## rammelsbergite (NiAs$_{2}$) [Pnnm]
PBEsol results
volume: 16.1 Å³/atom
observed: volume 16.29 Å³/atom (diffraction)